Calculated properties

rhombohedral arsenic triiodide [#148]
functional: DFT-r2SCAN
electronic permittivity: 6.08
experiment: electronic permittivity 4.8 (in the basal plane)